Compound  Space group  Functional  Bulk modulus [GPa]  lab value
P₄Si₃  No. 121  DFT (r2SCAN)  71  -
calcium rhodium germanide CaRh₃Ge₂  No. 191  DFT (r2SCAN)  152  -
intermetallic Sr₂Pt₇In₁₂  No. 174  DFT (r2SCAN)  95  -
LaSm3Fe4O12  Pm  r2SCAN+U  186  -
uranium rhodium germanide U₂RhGe₂  No. 12  DFT (r2SCAN)  94  -
CrOSe₂Y  No. 12  DFT (r2SCAN)  101  -
iron nickel phosphide Fe₃NiP₂  No. 38  DFT (r2SCAN)  182  -
platinum germanide PtGe₂  No. 58  DFT (r2SCAN)  127  -
Ba3Ga2O6  I4/mmm  DFT (r2SCAN)  107  -
intermetallic NdIrIn₂  No. 63  r2SCAN+rVV10  100  -
strontium bismuth oxide Sr₄BiO₇  No. 4  r2SCAN+rVV10  90  -
ScHf2Sb  I-4  DFT (r2SCAN)  99  -
As₄Se₈Si  No. 1  r2SCAN+rVV10  23  -
BFe₆P  No. 5  DFT (r2SCAN)  184  -
niobium vanadium carbide Nb₂VC₂  No. 12  DFT-PBEsol  240  -
tantalum boride Ta₅B₆  No. 65  DFT (r2SCAN)  306  -
intermetallic Mg₇Au₂In  No. 139  DFT (r2SCAN)  55  -
barium manganese sulfide Ba₃Mn₂S₆  No. 139  DFT (r2SCAN)  52  -
GdGa2  P6/mmm  DFT (r2SCAN)  80  -
As₃CuGe₂  No. 9  r2SCAN+rVV10  75  -
manganese cadmium antimonide MnCdSb  No. 129  DFT (r2SCAN)  54  -
vanadium boride V₅B₆  No. 65  DFT-PBEsol  293  -
θ-Al₂Cu  -  DFT (r2SCAN)  114  bulk modulus 117 GPa (powder, equation of state fit)
211 MAX phase AlCCr₂  -  DFT (r2SCAN)  167  bulk modulus 138 GPa (polycrystal, ultrasonic speeds of sound)
La5PdSe4  I4/mmm  DFT (r2SCAN)  70  -
LiCaSnN  I4mm  r2SCAN+rVV10  64  -
AuAsI  Cmcm  r2SCAN+rVV10  32  -
chromium zirconium nitride CrZr₃₁N₃₂  No. 221  DFT-PBEsol  266  -
Ba₁₆Ge₁₆MoSi₁₅  No. 146  DFT (r2SCAN)  51  -
Ag16Cu8ReP7Se32  P1  DFT (r2SCAN)  42  -
AlVO3  R-3  r2SCAN+U  239  -
scandium bismuth telluride Sc₂BiTe  No. 57  r2SCAN+rVV10  67  -